Computed values

When TiMo2 (P-3m1) is calculated with PBE, the average volume per atom is 15.8 Å³ per atom.

When RhCo3 (Cmmm) is calculated with MACE-MPA-0 (machine-learned potential), the average volume per atom is 12.0 Å³ per atom.

When Ag₂Na₃ (P4/mmm, #123) is calculated with PET-OMat-S (machine-learned potential), the average volume per atom is 25.8 Å³ per atom.

We ran PBEsol on rocksalt HfN (Fm3̄m, #225) (+3.6% isotropic strain within the (111) plane) and found that its average volume per atom is 11.9 Å³ per atom. As measured, unstrained HfN (Fm-3m) has a volume of 11.53 Å³/atom (diffraction).